r²SCAN predicts that BaCuF$_5$ [C2/c] has a volume of 14.4 Å³/atom. r²SCAN predicts that CsNaHgTe$_2$ [I-4m2] has a volume of 36.6 Å³/atom. r2SCAN+U predicts that LiMnO(PO$_4$) [P-1] has a volume of 9.9 Å³/atom. r²SCAN predicts that NaBa$_2$NbO$_4$(O$_2$) [Amm2] has a volume of 15.4 Å³/atom. r²SCAN gives SrV$_2$O$_6$ [C2/c] a volume of 17.6 Å³/atom. Experimentally, SrV2O6 (Pnma) has a volume of 12.49 Å³/atom (diffraction). r²SCAN predicts that SrCaCo$_2$N$_2$ [Pmmm] has a volume of 16.2 Å³/atom. PBE gives SnS [Pm-3m] a volume of 22.3 Å³/atom. In the lab, SnS (Pnma) shows a volume of 24.54 Å³/atom (diffraction). r²SCAN predicts that Cs$_6$NaSbTe [Imm2] has a volume of 68.5 Å³/atom.